First-principles data

Crystal & Space group & System & experiment & Theory & Volume [Å³ per atom] \\
\hline
TiTaNi & Fmmm & - & - & SevenNet-l3i5 (machine-learned potential) & 15 \\
RbLaO2 & R-3m & - & volume = 19.82 Å³/atom (diffraction) & PET-OMAD-S (machine-learned potential) & 19 \\
Al$_{2}$B$_{3}$N$_{5}$ & I$\bar{4}$m2 & pressurized to 4 GPa & - & DFT (LDA) & 7 \\
MgCd$_{4}$S$_{2}$Se$_{3}$ & R3m & under uniaxial strain of -4.5% in the [0001] direction & - & DFT (LDA) & 25 \\
CaCu$_{4}$P$_{2}$ & R$\bar{3}$m & - & - & DFT (PBEsol) & 14 \\
MgAl$_{2}$O$_{4}$ spinel & Fd$\bar{3}$m & under uniaxial strain of -0.8% in the [110] direction & unstrained MgAl2O4 (Fd-3m): volume = 9.42 Å³/atom (diffraction) & DFT (r2SCAN) & 9 \\
ScAl$_{3}$C$_{3}$ & P6$_{3}$/mmc & - & volume = 11.68 Å³/atom (diffraction) & DFT (r2SCAN) & 12 \\
Mg3Ir2RuIn3 & P-62m & - & - & DFT (LDA) & 17 \\